DFT results

With PBEsol, we obtain for orthorhombic Fe2PdNi9 [Cmmm] a formation energy per atom of 0.0 eV per atom.
With PBEsol, we obtain for orthorhombic CaS3 (calcium trisulfide) [Pmm2] (at a pressure of 1 GPa) (remark: doubtful: the k-mesh, or the interpolation on it, may be too coarse) an average volume per atom of 20 Å3/atom.
Calculations on hexagonal W6AlSiC4 [P-6m2] with PET-OMat-S (machine-learned potential) yield a lowest optical phonon frequency at Γ (imaginary shown as negative) of 46.43 cm-1.
In experiments on ZrN (Fm-3m), the volume is 11.99 Å³/atom (diffraction). Calculations on B1 zirconium(III) nitride with LDA yield an average volume per atom of 12 Å3/atom.